## InGaAlP3 [P3m1, No. 156], +2.4% uniaxial deformation along [0001], cell otherwise fixed
HSE06@PBE results
theoretical Eg^dir: 1.817 eV

## β-cristobalite SiO2 [I-42d, No. 122]
GW (G₀W₀@PBE) results
theoretical Eg^dir: 8.934 eV
measured: SiO2 (P42/mnm): optical gap 8.75 eV (single crystal, 290 K, optical absorption threshold)